{"compound": "tetragonal TaNbCo6", "space_group": "P4/mmm, No. 123", "method": "DFT (r2SCAN)", "mean atomic volume [Å3/atom]": 12}
{"compound": "AlB2-type TiB2", "space_group": "P6/mmm, No. 191", "system": "at 16 GPa", "method": "DFT-PBE", "mean atomic volume [Å3/atom]": 8, "expt.": "TiB2 (P6/mmm) at ambient pressure: volume 8.59 Å³/atom (diffraction)"}
{"compound": "YLuO3", "space_group": "P3m1", "method": "DFT (r2SCAN)", "mean atomic volume [Å3/atom]": 13}
{"compound": "tetragonal LiBGeO4", "space_group": "I-4, No. 82", "method": "SevenNet-0 (machine-learned potential)", "mean atomic volume [Å3/atom]": 10, "expt.": "volume 9.99 Å³/atom (diffraction)"}
{"compound": "inverse spinel Fe3O4", "method": "PET-OMat-S (machine-learned potential)", "remark": "not the ground state", "mean atomic volume [Å3/atom]": 11, "expt.": "volume 10.57 Å³/atom (diffraction)"}
{"compound": "orthorhombic AuIn", "space_group": "Imma, No. 74", "method": "DFT-PBEsol", "mean atomic volume [Å3/atom]": 20}
{"compound": "In3Ag5O4", "space_group": "Cm", "method": "DFT-PBEsol", "mean atomic volume [Å3/atom]": 19}
{"compound": "Mo", "space_group": "Im-3m", "system": "+2.4% biaxial strain in the (001) plane", "method": "MEAM (force field)", "mean atomic volume [Å3/atom]": 16, "expt.": "unstrained Mo (Im-3m): volume 15.57 Å³/atom (diffraction)"}
{"compound": "trigonal LaYO3", "space_group": "P3m1, No. 156", "system": "at 10 GPa", "method": "DFT-PBE", "mean atomic volume [Å3/atom]": 14}
{"compound": "Ti5Nb5Ge6", "space_group": "Amm2", "system": "+3.6% uniaxial strain along [100]", "method": "CHGNet 0.3.0 (machine-learned potential)", "mean atomic volume [Å3/atom]": 17}
{"compound": "NiAuSn8", "space_group": "C222", "method": "DFT-PBEsol", "mean atomic volume [Å3/atom]": 23}
{"compound": "trigonal EuAl2Si2", "space_group": "P-3m1, No. 164", "method": "PET-OMat-S (machine-learned potential)", "mean atomic volume [Å3/atom]": 21, "expt.": "volume 21.98 Å³/atom (293 K, diffraction)"}